Within LDA, Se_i[0] in 1T-TiSe2 (supercell of 27 atoms, under titanium-rich conditions) (remark: doubtful: it includes the strain energy of another functional's geometry) is found to have a defect formation energy of 4.13 eV.
A (010) slab of MgV2O6 (C2/m) (film thickness 5.2 Å) was studied in CHGNet 0.3.0 (machine-learned potential), where its surface energy equals 0.23 J/m2.
A (010) slab of MgLa2TiO6 (P2_1/c) (film thickness 8.4 Å) was studied in GGA-PBEsol, where its calculated band gap equals 3.04 eV.
rutile GeO2 was studied in r²SCAN, where its calculated widest gap near the Fermi level equals 2.402 eV and its calculated gap between filled and empty levels equals 2.402 eV. As measured, it has a band gap of 4.68 eV (rutile, 10 K, optical absorption).
A neutral O interstitial in rock-salt SnP (Fm-3m) (32-atom cell) was studied in GGA-PBEsol, where its density of states within about 0.4 eV of the Fermi level equals 0.339 states/eV per atom.
Ru_Ti[0] in TiNbRu4Al2 (R-3m) (32-site supercell) was studied in GGA-PBE (remark: doubtful), where its density of states within about 0.4 eV of the Fermi level equals 0.468 states/eV per atom.
Ge_Ga[0] (6-fold site) in GaAlGeO5 (Pc) (32-site supercell) was studied in r²SCAN, where its calculated widest gap near the Fermi level equals 2.835 eV and its calculated gap between filled and empty levels equals 0.000 eV.
MoFeAl (I4mm) was studied in MACE-MPA-0 (machine-learned potential) (remark: without LO-TO splitting), where its top optical phonon equals 279 cm-1.
Within r2SCAN+D3(BJ), a (010) slab of α-Ga (film thickness 15.5 Å) (remark: doubtful: it includes the strain energy of another functional's geometry) is found to have a surface energy of 1.35 J/m2. Experiment gives Ga (Cmce) a mean surface energy of 0.77 J/m² (293 K).
A neutral Nb-on-Ge antisite in NbGe2 (P3212) (27-atom cell) was studied in GGA-PBE (remark: doubtful: the average over energy may be far from the value at the Fermi level itself, and can even change the other way), where its density of states within about 0.4 eV of the Fermi level equals 0.405 states/eV per atom.
Within r²SCAN, LaMg2In9 (P-3m1) is found to have a density of states within about 0.4 eV of the Fermi level of 0.495 states/eV per atom, a highest zone-centre vibration of the computed cell of 178.9 cm⁻¹ and an energy of mixing from LaIn3 and MgIn3 in the Pm-3m structure of 45.47 meV/atom.
Within GGA-PBEsol, a sheet of Mo4SeS3Te4 (remark: doubtful) is found to have an electron affinity of 4.60 eV.